When Co2AlSiGe (#8) is calculated with r²SCAN, the calculated band gap is 0.00 eV.

We ran HSE06 on the (110) facet of NbIr5Ga4 (#123) (6.2 Å slab) and found that its calculated band gap is 0.00 eV.

We ran SG4 on NbSnPb (#9) and found that its calculated band gap is 0.00 eV.

We ran HSE06 on the (11-20) facet of KGdS2 (#166) (4.0 Å slab) and found that its calculated band gap is 3.78 eV. As measured, KGdS2 (R-3m) has a band gap of 3.76 eV (doped, band edge in photoluminescence excitation).

When InSnO3 (#162) is calculated with HSE06, the calculated band gap is 2.25 eV.

We ran LDA on the (001) facet of Ca2RhN2 (#139) (18.4 Å slab) and found that its calculated band gap is 0.00 eV.

When the (11-20) surface of HgZn2Te3 (P3m1) (6.6 Å film) is calculated with HSE06@PBE, the calculated band gap is 2.07 eV.

When Ni2Pd2CuAg (P-1) is calculated with MVS, the calculated band gap is 0.00 eV.

We ran HSE03 on the (010) surface of Cd4ZnS3Se2 (Cm) (4.1 Å film) and found that its calculated band gap is 2.89 eV.

When the (110) facet of NiCu2Al3 (#123) (10.4 Å slab) is calculated with r2SCAN+rVV10, the calculated band gap is 0.00 eV.

We ran HISS on the (100) facet of V5W2Cr (#139) (6.3 Å slab) and found that its calculated band gap is 0.00 eV.

When ordered W0.5Mo0.5S2 (#35) is calculated with HSE06+D3(BJ), the calculated band gap is 1.50 eV. Experiment gives W0.5Mo0.5S2 (alloy, P63/mmc) a band gap of 1.4 eV (photoluminescence at ambient conditions).

We ran HSE06 on the (11-20) surface of GaAl3PSb3 (R3m) (10.6 Å film) and found that its calculated band gap is 1.17 eV.

We ran PBEsol on ordered Mo0.25W0.75 (#225) and found that its calculated band gap is 0.00 eV.

We ran HSE06 on Ti3Ag2Al (#123) and found that its calculated band gap is 0.00 eV.

When the (100) facet of Mg2ScZn (#139) (6.8 Å slab) is calculated with LDA, the calculated band gap is 0.00 eV.

When the (010) facet of Rb2PdO2 (#36) (11.2 Å slab) is calculated with HSE06, the calculated band gap is 1.14 eV.

We ran SCAN on Sc3Sn (Pm-3m) and found that its calculated band gap is 0.00 eV.

When TaTiFe (Imma) is calculated with PBEsol, the calculated band gap is 0.00 eV.

When Pb3STe2 (C2/m) is calculated with r²SCAN, the calculated band gap is 0.81 eV.

When AgGaTeSe (I212121) is calculated with LC-ωPBE, the calculated band gap is 5.31 eV.

When the (100) facet of Ba2Cu3O5 (#65) (5.9 Å slab) is calculated with r²SCAN, the calculated band gap is 0.00 eV.

We ran PBEsol on the (100) facet of LaRhNiAl2 (#129) (6.4 Å slab) and found that its calculated band gap is 0.00 eV.

When CaGeO3 (#140) is calculated with HSE06, the calculated band gap is 3.55 eV.

When the (11-20) facet of YH2Cl (#191) (11.4 Å slab) is calculated with PBEsol, the calculated band gap is 1.03 eV.

When Cu2HgSnS4 (Pmn21) is calculated with HSE06, the calculated band gap is 0.74 eV. In experiments on Cu2HgSnS4 (I-42m), the band gap is 0.83 eV (powder, UV/Vis/NIR diffuse reflectance).

When Zn2Ge2P3Sb (C2) is calculated with HSE06, the calculated band gap is 1.43 eV.

When the (11-20) surface of MgZrO3 (R-3) (8.0 Å film) is calculated with r²SCAN, the calculated band gap is 4.02 eV.

We ran HSE06 on the (11-20) facet of BaAgSi (#194) (6.6 Å slab) and found that its calculated band gap is 0.00 eV.

We ran PBEsol on Ca2Mg10Al3Ga (C2) and found that its calculated band gap is 0.00 eV.

When the (001) facet of VPd (#129) (17.8 Å slab) is calculated with r²SCAN, the calculated band gap is 0.00 eV.

We ran HSE06+D3 on a sheet of HfSnS4 (#26) (1-layer-thick film) and found that its calculated band gap is 1.25 eV.